r2SCAN run on orthorhombic B2 Be2 O5 (Imm2, No. 44), temperature: 300 finished: lattice thermal conductivity along [001] at 300 K obtained by solving the BTE with r2SCAN force constants = 51.92 W/mK
r2SCAN run on trigonal F4 Lu1 Na1 (P3, No. 143), temperature: 300 finished: lattice thermal conductivity along [001] at 300 K obtained by solving the BTE with r2SCAN force constants = 2.65 W/mK
r²SCAN+rVV10 run on zinc-blende CdS (F-43m), temperature: 300 finished: lattice thermal conductivity along [001] at 300 K obtained by solving the BTE with r2SCAN force constants = 12.75 W/mK [lab value: CdS (P63mc): thermal conductivity = 20 W/(m K) (along c, 300 K)]
r2SCAN run on monoclinic Al1 Be1 N1 O3 Si1 (P2₁/m, No. 11), temperature: 300, grain: 20 finished: lattice thermal conductivity along [001] at 300 K obtained by solving the BTE with r2SCAN force constants = 56.37 W/mK
r2SCAN run on hexagonal C1 F2 Y2 (P6₃mc, No. 186), temperature: 300 finished: lattice thermal conductivity along [001] at 300 K obtained by solving the BTE with r2SCAN force constants = 2.07 W/mK
r2SCAN run on KTaO3 (Pm-3m), temperature: 300 finished: lattice thermal conductivity along [001] at 300 K obtained by solving the BTE with r2SCAN force constants = 9.56 W/mK [lab value: thermal conductivity = 13.1 W/(m K) (300 K)]
r²SCAN+rVV10 run on tetragonal Ba4 P2 Pd1 (I-42d, No. 122), temperature: 300 finished: lattice thermal conductivity along [001] at 300 K obtained by solving the BTE with r2SCAN force constants = 1.40 W/mK
r²SCAN+rVV10 run on Cs3In2As3 (C2/m), temperature: 300 finished: lattice thermal conductivity along [001] at 300 K obtained by solving the BTE with r2SCAN force constants = 0.31 W/mK
r²SCAN+rVV10 run on monoclinic Al2 Ge1 In2 Te4 (C2, No. 5), temperature: 300 finished: lattice thermal conductivity along [001] at 300 K obtained by solving the BTE with r2SCAN force constants = 4.37 W/mK
r²SCAN+rVV10 run on orthorhombic Hf1 Ra1 Te3 (Pnma, No. 62), temperature: 300 finished: lattice thermal conductivity along [001] at 300 K obtained by solving the BTE with r2SCAN force constants = 0.92 W/mK
r2SCAN run on tetragonal Al2 Ge1 Hg1 Sb4 (I-42m, No. 121), temperature: 300 finished: lattice thermal conductivity along [001] at 300 K obtained by solving the BTE with r2SCAN force constants = 4.17 W/mK
r2SCAN run on tetragonal Al1 O6 Sb1 Ti1 (P4₂nm, No. 102), temperature: 300 finished: lattice thermal conductivity along [001] at 300 K obtained by solving the BTE with r2SCAN force constants = 15.84 W/mK
r2SCAN run on orthorhombic F1 O1 Sc1 (Pca2₁, No. 29), temperature: 300 finished: lattice thermal conductivity along [001] at 300 K obtained by solving the BTE with r2SCAN force constants = 5.36 W/mK
r²SCAN+rVV10 run on Ba3Ag2Si2Te8 (I-42d), temperature: 300 finished: lattice thermal conductivity along [001] at 300 K obtained by solving the BTE with r2SCAN force constants = 0.36 W/mK
r2SCAN run on rhombohedral As4 K6 Mg3 S13 (R3c, No. 161), temperature: 300 finished: lattice thermal conductivity along [001] at 300 K obtained by solving the BTE with r2SCAN force constants = 0.49 W/mK
r2SCAN run on tetragonal Ba1 N2 Zn2 (I4₁/amd, No. 141), temperature: 300 finished: lattice thermal conductivity along [001] at 300 K obtained by solving the BTE with r2SCAN force constants = 2.07 W/mK
r²SCAN+rVV10 run on tetragonal Ga2 Sn1 Te1 (I-42d, No. 122), temperature: 300 finished: lattice thermal conductivity along [001] at 300 K obtained by solving the BTE with r2SCAN force constants = 8.28 W/mK
r2SCAN run on rhombohedral Be2 O4 Si1 (R-3, No. 148), temperature: 300 finished: lattice thermal conductivity along [001] at 300 K obtained by solving the BTE with r2SCAN force constants = 81.01 W/mK
r2SCAN run on rhombohedral Al1 O3 Rh1 (R3c, No. 161), temperature: 300 finished: lattice thermal conductivity along [001] at 300 K obtained by solving the BTE with r2SCAN force constants = 38.50 W/mK
r2SCAN run on cubic Ge3 K4 Pb1 (P-43n, No. 218), temperature: 300 finished: lattice thermal conductivity along [001] at 300 K obtained by solving the BTE with r2SCAN force constants = 0.28 W/mK
r2SCAN run on chalcopyrite AgInTe₂, temperature: 300 finished: lattice thermal conductivity along [001] at 300 K obtained by solving the BTE with r2SCAN force constants = 1.97 W/mK [lab value: thermal conductivity = 0.8 W/(m K) (chalcopyrite, polycrystal, total thermal conductivity)]
r2SCAN run on orthorhombic Ca1 O6 Pt3 (Cmmm, No. 65), temperature: 300 finished: lattice thermal conductivity along [001] at 300 K obtained by solving the BTE with r2SCAN force constants = 50.15 W/mK
r2SCAN run on tetragonal Be2 La2 O7 Si1 (P-42₁m, No. 113), temperature: 300 finished: lattice thermal conductivity along [001] at 300 K obtained by solving the BTE with r2SCAN force constants = 8.01 W/mK
r2SCAN run on Sc2O3 (R-3c), temperature: 300 finished: lattice thermal conductivity along [001] at 300 K obtained by solving the BTE with r2SCAN force constants = 15.71 W/mK [lab value: Sc2O3 (Ia-3): thermal conductivity = 16.5 W/(m K) (single crystal)]